{"formula": "MgAl₂ZrN₄", "sg": "#82", "xc": "r2SCAN", "average volume per atom [A^3/atom]": 12.2}
{"formula": "Rb2TlPdCl5", "sg": "Pmma", "xc": "r2SCAN", "average volume per atom [A^3/atom]": 30.4}
{"formula": "KEuCl₃", "sg": "#63", "xc": "r2SCAN+rVV10", "average volume per atom [A^3/atom]": 28.3}
{"formula": "Ba2SiO3S", "sg": "Cmc21", "xc": "PBE", "average volume per atom [A^3/atom]": 21.5}
{"formula": "K2MnFeF6", "sg": "Immm", "xc": "r2SCAN+U", "average volume per atom [A^3/atom]": 14.3}
{"formula": "Cs₂IBr", "sg": "#166", "xc": "HSE06", "average volume per atom [A^3/atom]": 55.0}
{"formula": "CsHgCl₃", "sg": "#127", "xc": "HSE06", "average volume per atom [A^3/atom]": 32.8, "experimental value": "CsHgCl3 (P21/c): volume 31.11 Å³/atom (diffraction)"}
{"formula": "AsTeBr", "sg": "#156", "xc": "r2SCAN+rVV10", "average volume per atom [A^3/atom]": 28.7}